Crystal & Space group & System & Method & Remark & Result & observed \\
\hline
tetragonal LaCuAl$_3$ & I4mm & - & r2SCAN & - & enthalpy of formation -0.51 eV per atom & - \\
Sc2HfN3 & P-3m1 & - & r2SCAN & - & calculated density 7.51 g/cm^3; ΔE vs. competing phases 13 meV/atom; energy of cohesion 6.95 eV per atom; density of states at the Fermi level 0.17 per eV per atom & - \\
Y3GaO6 & Cmc21 & - & HSE06 & - & theoretical smallest direct gap 5.60 eV; theoretical band gap including spin-orbit coupling 5.48 eV; calculated density 5.44 g/cm^3; ΔE vs. competing phases 6 meV/atom & band gap 5.49 eV (powder, UV-visible absorption) \\
orthorhombic Ti$_6$Ge$_5$ & Ibam & - & r2SCAN & - & enthalpy of formation -0.71 eV per atom & formation enthalpy -772 kJ/mol, or -0.727 eV per atom (give or take 0.052, by the third law with an estimated entropy, at 298 K, by Knudsen effusion mass spectrometry) \\
fluorite-type PtAl$_2$ & Fm$\bar{3}$m & - & r2SCAN & - & calculated density 8.06 g/cm^3; ΔE vs. competing phases -32 meV/atom; energy of cohesion 5.26 eV per atom; density of states at the Fermi level 0.38 per eV per atom & density 7.963 g/cm³ (X-ray) \\
Al$_8$Fe$_2$Ce & Pbam, No. 55 & - & r2SCAN+DMFT at 600 K with a fixed double counting and no 4f levels on trivalent Ce & - & optical absorption coefficient α at λ = 5000 nm (DMFT) 19.9 per μm; paramagnetic gap from the DMFT optics calculation 0.0 eV; conductivity spectral weight from 0 to 0.5 eV in DMFT, normalised to its band-theory value 97 %; DMFT-calculated reflectivity R at λ = 5000 nm 77 %; share of incident solar energy absorbed by a flat surface in DMFT 43.7 % & - \\
orthorhombic CuInSeS & I2$_1$2$_1$2$_1$ & (012) face & r2SCAN & - & surface formation energy 0.50 J m⁻² & - \\
Ba2NiWO6 & Fm-3m & temperature: 300 & r2SCAN+U & - & four-phonon contribution to the total scattering rate of heat-carrying phonons at 300 K (BTE, r2SCAN+U) 6.8 %; r2SCAN+U BTE phonon MFP at 50% thermal conductivity accumulation at 300 K 26.8 nm & - \\
B20 RuGe & P213 & - & r2SCAN & - & electronic dielectric permittivity ε$_{el}$ (r2SCAN meta-GGA) 43.01 & - \\
orthorhombic Cs$_2$SnP$_2$ & Ibam & - & r2SCAN+rVV10 & - & enthalpy of formation -0.53 eV per atom & - \\
monoclinic NaFe$_3$Al$_9$ & C2/m & - & Meep, on r2SCAN & - & extinction ratio of the wire grid at 193 nm 12.2 dB; wire-grid polarizer transmittance at 193 nm 31 % & - \\
orthorhombic RaCaF$_4$ & Cmc2$_1$ & - & r2SCAN+rVV10 & - & atomic volume 18.0 Å3/atom & - \\
AgMg2GaTe4 & I-42m & - & HSE06 with spin-orbit coupling & - & theoretical energy gap 1.94 eV & - \\
Ag2HgSiS4 & I-42m & - & r2SCAN & - & net magnetic moment μ 0.00 μ_B/atom & - \\
monoclinic Ga$_2$S$_3$ & - & - & BSE on r2SCAN & - & X-ray linear dichroism (XLD) at the sulfur K edge 0.24 Mb; E$_{CBM}$ − E$_{peak}$ for the first S K-edge XANES peak (BSE) 0.7 eV & - \\
tetragonal Fe$_4$Co$_5$ & I4/mmm & (301) face & r2SCAN & - & work function φ 4.87 eV & - \\
hexagonal Sc$_3$GeN$_2$ & P6$_3$/mmc & - & r2SCAN with the coupling to phonons & - & linear specific heat coefficient γ$_{el}$ (r2SCAN, incl. any SOC correction) 3.62 mJ/(mol K²) & - \\
tetragonal MnCo$_7$ & I4/mmm & - & r2SCAN & - & largest atomic magnetic moment 3.31 μB; magnetisation μ$_{0M}$ 2.16 T; unsigned degree of spin polarisation at E$_F$ 59 %; energy advantage of parallel spin alignment over the best alternative arrangement 138 meV per magnetic atom & - \\
orthorhombic MgGe$_2$O$_5$ & Pbam & (111) face & r2SCAN & - & surface formation energy 1.15 J m⁻² & - \\
monoclinic HgCd$_5$O$_6$ & C2/m & - & HSE06 & - & theoretical energy gap 0.27 eV & - \\
Nd2MgNi2 & P4/mbm & - & r2SCAN & - & electrical resistivity at 300 K 54.0 μΩ cm & - \\
tetragonal CuInGeSe$_4$ & I$\bar{4}$ & - & r2SCAN+rVV10 & - & atomic volume 25.1 Å3/atom & - \\
Sr4HfO6 & R-3c & - & r2SCAN & - & calculated density 6.02 g/cm^3; ΔE vs. competing phases 66 meV/atom; energy of cohesion 6.00 eV per atom & - \\
SrNi2As2 & I4/mmm & - & PBEsol & - & calculated density 6.88 g/cm^3; ΔE vs. competing phases -17 meV/atom; density of states at the Fermi level 0.51 per eV per atom & - \\
SrUO4 & R-3m & (01-12) surface & r2SCAN & - & ionisation energy 6.25 eV & - \\
orthorhombic Sc$_2$GaTe & Cmcm & - & HSE06 & without scattering by electrons; metallic, and in good metals electrons carry most of the heat; the lattice part leaves out scattering by electrons, so may be too high & a-axis lattice thermal conductivity at 300 K (BTE, HSE06) 9.14 W m-1 K-1; lattice thermal conductivity along the b axis at 300 K from the Boltzmann transport equation with HSE06 2.97 W m-1 K-1; c-axis lattice thermal conductivity at 300 K from the Boltzmann transport equation with HSE06 9.81 W m-1 K-1; orientation-averaged phonon thermal conductivity at 300 K excluding phonon-isotope scattering (BTE with the HSE06 hybrid functional) 7.47 W m-1 K-1; highest principal lattice thermal conductivity at 300 K from the Peierls–Boltzmann equation with the HSE06 hybrid functional 9.81 W m-1 K-1 & - \\
BiMoO4 & Pnna & spins: c & HSE06 with spin-orbit coupling, spins along c & - & HSE06+SOC band gap 0.23 eV & - \\
monoclinic Dy$_2$RhGa$_3$ & Cm & - & a learned potential, Reuss's bound at 300 K, on a structure that the potential relaxed and DFT didn't & - & MLIP-predicted bulk modulus (Reuss average) at 300 K 89.5 GPa & - \\
cubic MgCd$_3$S$_4$ & P$\bar{4}$3m & (210) face & r2SCAN+rVV10 & - & surface formation energy 0.76 J m⁻² & - \\
orthorhombic ZnSiN2 & Pna21 & - & G₀W₀@r2SCAN & - & N$_v$*K* (holes, G_0W_0) 4.2; minimum directional hole effective mass (G₀W₀) 0.55 m_e; G0W0 hole effective mass along the heaviest direction 3.68 m_e; assured hole complexity factor (G0W0) 3.8; assured G0W0 hole DOS effective mass 2.79 m_e & - \\
orthorhombic Mo$_4$BeC$_2$ & Cmcm & - & r2SCAN & - & net magnetic moment μ 0.00 μ_B/atom & - \\
Y2Mn2O7 & Fd-3m & - & r2SCAN & - & phonon MFP at 50% of cumulative κ$_L$ at 300 K from the Boltzmann transport equation with r2SCAN 36.9 nm; 4ph scattering rate Γ$_{4ph}$ normalised by the total rate for heat-carrying modes at 300 K (BTE with r2SCAN force constants) 12.2 % & - \\